- In$_3$AsSb$_2$ in I$\bar{4}$m2, #119, ε$_{biax}$ = +0.75% in the (001) plane: PET-MAD-S 1.6 (machine-learned potential) average volume per atom 32.9 Å3/atom
- PtNi5 in P2/m, +2.25% uniaxial strain along [010]: MACE-MPA-0 (machine-learned potential) E(ε) − E(0) 4.217 meV/atom, uniaxial stress (tension positive) 4.804 GPa
- NbP in I41md, -3% biaxial strain in the (110) plane: DFT-PBE E(ε) − E(0) 42.62 meV/atom, mean biaxial stress (tension positive) -14.89 GPa
- Al2LuYO6 in P2_1/c: DFT-r2SCAN hole conductivity effective mass (directional harmonic mean) 1.250 m₀
- NiClI, sheet, in-plane strain: +0.5%, biaxial: LDA+U net spin moment 0.67 μB/atom
- ordered W$_{0.75}$Mo$_{0.25}$Te$_2$ in P$\bar{6}$m2, #187: DFT (LDA) computed E$_g$^dir 0.979 eV
- Ba$_2$NiGe$_3$ in Fddd, #70: DFT-PBE largest local magnetic moment (spin contribution) 0.000 μ_B
- ordered K$_{1.5}$Li$_{1.5}$P$_{0.5}$As$_{0.5}$ in R3m, #160: DFT-PBE computed band gap E$_g$ 1.11 eV
- Yb$_2$Ti$_2$O$_7$ in Fd$\bar{3}$m, #227: DFT-r2SCAN a 9.986 Å, crystal density 7.389 g/cm3, mean nearest-neighbor separation 2.008 Å; vs experiment: a = 10.03 Å (pyrochlore), density 7310 kg/m³, or 7.31 g/cm³
- TaSi5C6 in P3m1: MACE-MPA-0 (machine-learned potential) (remark: without LO-TO splitting) highest Γ-point phonon frequency 840 1/cm
- Ta$_2$NbC$_3$ in P$\bar{3}$m1, #164: rSCAN formation enthalpy -0.70 eV atom⁻¹
- ordered W$_{0.5}$Mo$_{0.5}$SSe in Cm, #8: DFT-PBE (remark: doubtful) electron band mass 0.59 m₀
- WAsI in P$\bar{6}$m2, #187: optB88-vdW electronic density of states near the Fermi level (within about 0.2 eV) 0.894 states/eV per atom
- ordered Sn$_{0.25}$Si$_{0.75}$ in Fmm2, #42, uniaxial [001] strain of +1%: PET-MAD-S 1.6 (machine-learned potential) average volume per atom 24.9 Å3/atom
- Pb$_2$HfSnO$_6$ in Pmm2, #25, under uniaxial strain of +1.6% in the [100] direction, other dimensions fixed: DFT-PBEsol hole conductivity effective mass (directional harmonic mean) 0.630 m₀, E(ε) − E(0) 2.576 meV/atom, uniaxial stress (tension positive) 4.056 GPa
- ordered In$_{0.5}$Ga$_{0.5}$N in P4/mmm, #123: LAK average volume per atom 11.5 Å3/atom
- SiGe in Ama2, +0.8% uniaxial strain along [100]: DFT-r2SCAN (remark: without LO-TO splitting) highest Γ-point phonon frequency 474 1/cm; vs experiment: Si0.5Ge0.5 (diamond-type random alloy, Fd-3m): highest zone-centre phonon 490 cm⁻¹ (film, 300 K, Raman scattering)
- Na$_3$P in Fm$\bar{3}$m, #225: DFT-PBEsol lowest zone-centre optic mode frequency (negative when imaginary) 112.1 1/cm
- MoZrS$_4$, sheet: DFT-PBEsol (remark: doubtful) electronic density of states near the Fermi level (within about 0.2 eV) 0.560 states/eV per atom
- Re2MoO9 in Cmmm: DFT-PBEsol average volume per atom 14.7 Å3/atom
- CdZn3Se4 in Amm2: HSE06@PBE computed band gap E$_g$ 1.76 eV; vs experiment: CdZn3Se4 (alloy, F-43m): band gap 2.46 eV (film, 15 K, photoluminescence)
- WTeSe, sheet: DFT-PBEsol a 3.334 Å, unit-cell edge length b 6.053 Å, mean nearest-neighbor separation 2.604 Å, out-of-plane distance between the outermost atoms 3.961 Å
- IrAl$_2$ in I4/mmm, #139: DFT-r2SCAN average volume per atom 14.1 Å3/atom
- Ru3CoAl6 in P3m1, -0.5% uniaxial strain along [1-100]: DFT-PBEsol electronic density of states near the Fermi level (within about 0.2 eV) 0.501 states/eV per atom, E(ε) − E(0) 0.209 meV/atom, uniaxial stress (tension positive) -0.886 GPa